{"formula": "FePtPdNi", "sg": "Pmmm", "xc": "GGA-PBE", "density of states within about 0.4 eV of the Fermi energy [states/eV per atom]": 0.857, "near-E_F spin polarization [%]": -52.18, "maximum local spin moment [Bohr magnetons]": 3.126}
{"formula": "alpha-tin(II) oxide", "xc": "LDA", "density of states within about 0.4 eV of the Fermi energy [states/eV per atom]": 0.049}
{"formula": "Ag6AuPd", "sg": "P4/mmm, tetragonal", "case": "neutral Pd antisite on the Au site, 32-site supercell", "xc": "WC", "density of states within about 0.4 eV of the Fermi energy [states/eV per atom]": 0.261}
{"formula": "L10 NiFe", "sg": "P4/mmm", "xc": "GGA-PBEsol", "density of states within about 0.4 eV of the Fermi energy [states/eV per atom]": 0.799, "near-E_F spin polarization [%]": -25.62, "maximum local spin moment [Bohr magnetons]": 2.548, "experiment": "NiFe (alloy, Fm-3m): ordered moment = 2.6 μB (for Fe, neutron diffuse scattering)"}